DFT results

Bi₂PdSr in P4/nmm, no spin by r2SCAN -> mean atomic volume 28.9 A^3/atom
Ge₅Te₃ in P3̄m1 by r²SCAN+rVV10 -> mean atomic volume 26.7 A^3/atom
AlInAg₂O₄ in C2/m by r2SCAN -> mean atomic volume 12.8 A^3/atom
NiAu4S3 in Pm by r²SCAN+rVV10 -> mean atomic volume 17.7 A^3/atom
Ba₂GeO₃ in P6₃ by r2SCAN -> mean atomic volume 19.5 A^3/atom
CoGaNbO6 in P2/c by r²SCAN+U -> mean atomic volume 10.7 A^3/atom
Cu2RuS3 in Pca21 by r²SCAN+rVV10 -> mean atomic volume 14.7 A^3/atom
Ga₂Ge₃N₄ in R3̄m by r2SCAN -> mean atomic volume 13.5 A^3/atom
MoBiO₃ in P2₁/c by r²SCAN+rVV10 -> mean atomic volume 14.5 A^3/atom
MoNi₂O₅ in P1̄ by r²SCAN+U -> mean atomic volume 10.5 A^3/atom
ScSiBO5 in P21/c by r2SCAN -> mean atomic volume 10.0 A^3/atom
Al₃In₂N₅ in Pna2₁ by r2SCAN -> mean atomic volume 12.2 A^3/atom
LiRbO₂ in Cmme by r2SCAN -> mean atomic volume 13.7 A^3/atom
In₄ScN₅ in I4/m by r2SCAN -> mean atomic volume 12.4 A^3/atom
SnCa₂ in P6̄2m by r2SCAN -> mean atomic volume 32.3 A^3/atom
InN in F-43m by r²SCAN+rVV10 -> mean atomic volume 15.5 A^3/atom [experiment: InN (P63mc): volume 15.39 Å³/atom (diffraction)]